DFT results

1. Zn7Mg (P-6m2): PBEsol volume 14.7 Å³ per atom
2. Rb3NbO8 (I-42m): PBE volume 17.8 Å³ per atom
3. Pb6SeS2Te3 (P31m): PET-OMat-S (machine-learned potential) volume 40.0 Å³ per atom
4. B2 MgAu (Pm-3m): r²SCAN volume 17.4 Å³ per atom [observed: volume = 17.48 Å³/atom (diffraction)]
5. MgZn2O3 (P3m1), biaxially strained by -3% in the (0001) plane: rigid-ion Morse (force field) volume 11.5 Å³ per atom
6. La2RuAl8 (P4/mmm): PBE volume 20.5 Å³ per atom
7. PtPdSe2S2 (P21/c), biaxially strained by +1.6% in the (001) plane: PET-MAD-S 1.6 (machine-learned potential) volume 23.1 Å³ per atom
8. SnTiO3 (R-3): PBE volume 17.1 Å³ per atom
9. La3Sn (Pm-3m): LDA volume 30.3 Å³ per atom [observed: volume = 33.65 Å³/atom (diffraction)]
10. CuAu-ordered Ga0.5Al0.5As (P-4m2): r²SCAN volume 22.8 Å³ per atom
11. In3NAs2 (Imm2), biaxially strained by +3% in the (001) plane: WC volume 24.1 Å³ per atom
12. Ta2VC3 (Immm), biaxially strained by -1.5% in the (100) plane: LDA volume 9.9 Å³ per atom
13. ordered HfS1.25Se0.25Te0.5 (P3m1), under 2 GPa: r2SCAN+D3(BJ) volume 23.1 Å³ per atom
14. ordered Zr0.5Hf0.5O2 (I41/a): PBEsol volume 10.9 Å³ per atom
15. WVN2 (P3m1): PBE volume 9.5 Å³ per atom
16. MgO, biaxially strained by -0.8% in the (111) plane: rigid-ion Morse (force field) volume 9.4 Å³ per atom [observed: unstrained MgO (Fm-3m): volume = 9.33 Å³/atom (diffraction)]
17. InGaAlAs3 (Cm): PBEsol volume 24.5 Å³ per atom
18. MgZn3Sn2Si2N8 (C2), +1.2% uniaxial strain along [100]: PET-OMAD-S+D3(BJ) (machine-learned potential) volume 11.7 Å³ per atom
19. SnSiGeAs4 (P2), biaxially strained by -1.5% in the (001) plane: SevenNet-l3i5+D3(BJ) (machine-learned potential) volume 23.9 Å³ per atom
20. PbSi3C2Ge2 (P3m1), at 4 GPa: MACE-MPA-0 (machine-learned potential) volume 15.9 Å³ per atom
21. Ti3Ge3S2O2 (C2): PBE volume 15.7 Å³ per atom
22. ordered Sn0.5Ge0.5Pb7 (P-4m2): LDA volume 36.0 Å³ per atom
23. ordered InP0.5As0.5 (P-4m2), +0.75% [001] uniaxial strain: GFN1-xTB (tight binding) volume 27.3 Å³ per atom
24. AgCuAu2 (P4/mmm): PBE volume 16.4 Å³ per atom